crystal	symmetry	system	theory	driving force to decompose in water at pH 1 and 0.3 V [eV per atom]	share of its atoms other than O and H that dissolve or leave as gas at pH 1 and 0.3 V [%]	volume of the solids with oxygen that it turns into at pH 1 and 0.3 V, over its own
HfZr5N5	C2/m	pH: 1	a Pourbaix diagram (r²SCAN, with tabulated energies of ions and oxides)	2.44	46	1.5